DFT results

At the DFT (r2SCAN) level, ordered Ta<sub>0.5</sub>Nb<sub>0.5</sub>C (Imma, no. 74) (remark: doubtful) shows an electronic DOS in a window of about ±0.4 eV centered on the Fermi energy of 0.324 states/eV per atom. At the HSE06@PBE level, MgSn<sub>5</sub>O<sub>6</sub> (Cm, no. 8) (at 9 GPa) shows a calculated E<sub>g</sub> of 0.42 eV. According to DFT (PBE), InGaNAs (R3m, no. 160) (uniaxial strain ε = +2% along [0001]) has an electronic DOS in a window of about ±0.2 eV centered on the Fermi energy of 0.123 states/eV per atom, a strain energy per atom of 3.329 meV atom⁻¹ and a uniaxial stress σ (positive in tension) of 2.694 GPa. According to MACE-MPA-0 (machine-learned potential), Bi2RuFeO6 (R3) (+3.6% uniaxial strain along [0001]) has a cell volume per atom of 13.2 Å³/atom. At the SevenNet-0 (machine-learned potential) level, Nb<sub>2</sub>CSi (R-3m, no. 166) shows an elastic modulus C<sub>44</sub> of 82.13 GPa, a VRH Poisson's ratio of 0.358, a longitudinal wave velocity of the polycrystalline aggregate of 6.535 km/s, an isotropic aggregate V<sub>S</sub> of 3.069 km/s and an elastic Debye temperature θ<sub>D</sub> of 423.5 K. At the PET-MAD-S 1.6 (machine-learned potential) level, MoAl<sub>2</sub> (I4/mmm, no. 139) shows a lowest Γ-point phonon frequency excluding acoustic modes (imaginary reported as negative) of 263.2 cm⁻¹. According to DFT (PBEsol), Li<sub>2</sub>MgMnPd<sub>4</sub> (R-3m, no. 166) (-3.6% biaxial (0001) strain at constant perpendicular cell length) has a net spin moment of 0.55 Bohr magnetons per atom. Experimentally, GeSe (Pnma) has a bulk modulus of 37.9 GPa. According to rev-vdW-DF2, rock-salt GeSe has a B<sub>0</sub> of 60 GPa.